First-principles data

| Crystal | Symmetry | experiment | Functional | Remark | Result |
|---|---|---|---|---|---|
| delafossite CrO2Pd | - | - | LAK | - | K_0 176 GPa |
| CrGe2LiO6 | P21/c, #14 | ordered moment 2.33 μB (monoclinic pyroxene, low-temperature, powder, for Cr, neutron diffraction) | vdW-DF2 | - | spin contribution to the Cr magnetic moment 2.33 μ_B |
| rock-salt MgS | - | - | r²SCAN-L | - | calculated smallest direct band-gap energy E_g,dir 4.49 eV |
| BaO9Ti4 | Pmmn, #59 | refractive index 2.41 (orthorhombic, at 589 nm, middle principal value) | BLYP | of the electrons alone, at long wavelengths | optical refractive index 2.37; birefringence 0.0657 |